First-principles data

Compound; Space group; Case; Functional; Volume [Å³/atom]; observed
potassium manganese chloride; Pm-3m, no. 221; (111) in-plane biaxial strain of -1%; MACE-MPA-0 (machine-learned potential); 25.4; -
Ca6Ga2O; Fm-3m; -; SevenNet-l3i5 (machine-learned potential); 25.5; -
USn; P6₃/mmc, no. 194; -; GGA-PBEsol; 27.7; -
InGa₂AlAs₄; P-42m, no. 111; -; HSE06; 24.1; -
Ru₃Se₄; R-3m, no. 166; -; rev-vdW-DF2; 18.9; -
titanium; Fm-3m, no. 225; -; rev-vdW-DF2; 17.0; Ti (P63/mmc): volume = 17.66 Å³/atom (diffraction)
Cu₂CdGeS₂Te₂; Fmm2, no. 42; +1.5% [001] uniaxial strain; HSE06; 24.4; -
CdSiCl₆; R-3, no. 148; -; r²SCAN-L; 22.0; -
calcium thiogallate; I422, no. 97; -; GGA-PBEsol; 21.3; CaGa2S4 (P21/c): volume = 22.55 Å³/atom (270 K, diffraction)
C2H6Br5SeTa; Cmc21; -; rVV10; 19.6; -
Au6InAl; P4/mmm; -; r²SCAN+SOC; 17.5; -
MgZn₂Te₃; Imm2, no. 44; -; GGA-PBEsol; 29.7; -
orthorhombic cadmium diphosphide; -; at 1 GPa; GGA-PBEsol; 22.4; CdP2 (Pna21) at ambient pressure: volume = 23.07 Å³/atom (diffraction)
WSeTe; P-3m1, no. 164; C2/m ordered phase, 10% dissimilar pairs; r²SCAN+D3(BJ); 22.9; -
InAl₅As₃Sb₃; P3m1, no. 156; -; SOGGA11-X; 27.2; -
Nb2TaVGe2; Immm; -; GGA-PBEsol; 15.9; -
ordered SnS₀.₂₅Se₀.₇₅; C2/m, no. 12; -; LDA; 25.6; -
Sr₂LuAsO₆; C2/m, no. 12; -; GGA-PBEsol; 12.6; -
Co₅Al₆; Immm, no. 71; -; PET-OMat-S (machine-learned potential); 12.5; -
LaGdNi₄Ga₂; P-6m2, no. 187; at 8 GPa; PET-OMat-S (machine-learned potential); 16.2; -
Mg₄Au₃Pb; R-3m, no. 166; -; PET-OMAD-S (machine-learned potential); 19.0; -
Hf2Sn3S6Se4; P3m1; at 2 GPa; HSE06+D3; 22.6; -
Mn₈Sn; I4/mmm, no. 139; +2% [001] uniaxial strain; r²SCAN; 11.6; -
Si; C2/m; -; BEEF-vdW; 21.7; Si (Fd-3m): volume = 20.02 Å³/atom (298 K, diffraction)